Calculated properties

hybrid DFT (HSE06) gives Mo2RhNi [I4/mmm] a density of states within about 0.2 eV of the Fermi energy of 0.580 states/eV per atom and an average vF of 5.059 10⁵ m/s.
rVV10 predicts that LiSe₈ [P-1] has a density of states within about 0.2 eV of the Fermi energy of 0.237 states/eV per atom, a Voigt–Reuss–Hill shear modulus of 7.39 GPa, an E_VRH of 19.73 GPa and a ν (Hill average) of 0.334.
PBEsol+SOC predicts that V2Co [Fmmm] has a density of states within about 0.2 eV of the Fermi energy of 1.375 states/eV per atom.
DFT (r2SCAN) predicts that Co₂B [I4/mcm] (-0.8% isotropic strain within the (001) plane) has a density of states within about 0.2 eV of the Fermi energy of 0.447 states/eV per atom, a spin polarization around the Fermi energy of -44.70 %, a largest single-site spin moment (m_max) of 1.424 Bohr magnetons, an E(ε) − E(0) of 1.658 meV atom⁻¹ and an average of the two in-plane principal stresses (tension taken as positive) of -4.105 GPa. Experiment gives unstrained Co2B (I4/mcm) an ordered moment of 0.764 μB (for Co, saturation magnetization).
hybrid DFT (HSE06) predicts that ScPd₂ZnGa₂ [P-3m1] (in the unit cell of ScPd₂AgGa₂) has a density of states within about 0.2 eV of the Fermi energy of 0.410 states/eV per atom.
mBEEF predicts that ScZrTe [P4/nmm] has a density of states within about 0.2 eV of the Fermi energy of 0.616 states/eV per atom.
DFT (r2SCAN) predicts that In₄NAs₃ [P3m1] has a density of states within about 0.2 eV of the Fermi energy of 0.074 states/eV per atom.
optB88-vdW gives NbTi₃Si₄ [Pm] a density of states within about 0.2 eV of the Fermi energy of 0.518 states/eV per atom.